crystal, symmetry, method, remark, result, experimental value
Sr9Ga20O34Cl10, P-3, r2SCANh, -, calculated least direct gap 4.29 eV; calculated band gap with spin-orbit coupling 4.04 eV; density 4.64 g/cm³; energy above competing phases 35 meV/atom, -
Tl2InTaS5, P-1, r²SCAN, -, calculated least direct gap 1.11 eV, -
Tl2SeS, P4/mbm, HSE06+D3, -, calculated least direct gap 1.20 eV; calculated band gap with spin-orbit coupling 0.70 eV; density 8.33 g/cm³; energy above competing phases 3 meV/atom, -
Ca3Al2As4, C2/m, HSE06, -, calculated least direct gap 1.61 eV, -
Bi2Fe2H2O7, "Cc, No. 9", r2SCANh, -, calculated least direct gap 3.18 eV; density 6.75 g/cm³; energy above competing phases 83 meV/atom, -
alpha-MnSe, Fm-3m, r2SCAN+rVV10, -, calculated least direct gap 1.97 eV, MnSe (F-43m): band gap = 3.4 eV (film)
V2MoO8, Pmmn, HSE06, -, calculated least direct gap 2.61 eV, -
Hf2N4Ti, "Pnma, No. 62", r²SCAN, -, calculated least direct gap 0.44 eV, -
FeO(OH), Cm, r2SCAN+U+rVV10, -, calculated least direct gap 2.34 eV, -
C5N4, "R3c, No. 161", HSE06, -, calculated least direct gap 7.37 eV, -
cerium vanadate, "P2_1/m, No. 11", HSE06, -, calculated least direct gap 1.48 eV, "CeVO4 (I41/amd): band gap = 1.8 eV (powder, diffuse reflectance)"
AsBaLi, "P-6m2, No. 187", HSEsol, -, calculated least direct gap 1.13 eV; calculated band gap with spin-orbit coupling 1.11 eV; density 4.62 g/cm³; energy above competing phases 44 meV/atom, -
CrO2Sr, "Cmcm, No. 63", HSE06, -, calculated least direct gap 3.03 eV, -
Ca2LiMn2P3, "Cmcm, No. 63", HSE06, -, calculated least direct gap 1.53 eV; density 3.01 g/cm³; energy above competing phases 83 meV/atom, -
B2Be7C3, "P6_3mc, No. 186", r2SCANh, -, calculated least direct gap 2.02 eV; density 2.45 g/cm³; energy above competing phases 93 meV/atom, -
CoMnO2, "Pna2_1, No. 33", r2SCAN+U, -, calculated least direct gap 0.67 eV, -
InLi5Te4, "P-42m, No. 111", HSE06, -, calculated least direct gap 1.49 eV, -
B2BeC2, "P6_3/mmc, No. 194", r²SCAN, -, calculated least direct gap 1.13 eV, -
FeMo3O6, Pc, r2SCANh, -, calculated least direct gap 0.61 eV; density 6.64 g/cm³; energy above competing phases 46 meV/atom, -
F4KNd, "Pnma, No. 62", r2SCAN0, 4f levels left out, calculated least direct gap 10.83 eV, -
Ba3GaN4Ti, "C2/c, No. 15", r²SCAN, -, calculated least direct gap 1.73 eV, -
La2O12S2Te2, "P2_1/c, No. 14", r2SCAN+rVV10, -, calculated least direct gap 1.55 eV, -
Be6P3N, P1, HSE06, -, calculated least direct gap 1.59 eV, -
GaNaTe2, "Pna2_1, No. 33", r2SCANh, -, calculated least direct gap 2.53 eV; calculated band gap with spin-orbit coupling 2.27 eV; density 4.23 g/cm³; energy above competing phases 15 meV/atom, -